Computed values

compound  symmetry  case  method  bulk modulus [GPa]  measured
Cd2GaTaBi4  Pmm2  -  r2SCAN  40  -
Co2FeAl  Cmmm  Cmmm-ordered, unlike-pair fraction 67%  EAM (force field)  148  -
Ga3AlIn2N6  P31m  -  GFN1-xTB (tight binding)  91  -
InBP2  P-4m2  -  PBEsol  101  -
wurtzite CdSe  P63mc  -  PET-OMAD-S+D3(BJ) (machine-learned potential)  56  bulk modulus 53 GPa (wurtzite)
ZnSiN2 (zinc silicon nitride)  R3m  -  PBE+D3  169  -
ZrPdSi2  Pmn21  -  PET-OMat-S (machine-learned potential)  144  -
Mg2CdZn2Se5  R3m  -  MACE-MPA-0 (machine-learned potential)  48  -
MgZn4O5  R-3m  -  MACE-MPA-0 (machine-learned potential)  174  -
Mo3FeN4  P2/m  -  MACE-MPA-0 (machine-learned potential)  348  -
HfZr2SiO8  I-4  -  MACE-MPA-0+D3(BJ) (machine-learned potential)  214  -
Ga5AlNAs5  Pm  -  PET-OMat-S (machine-learned potential)  69  -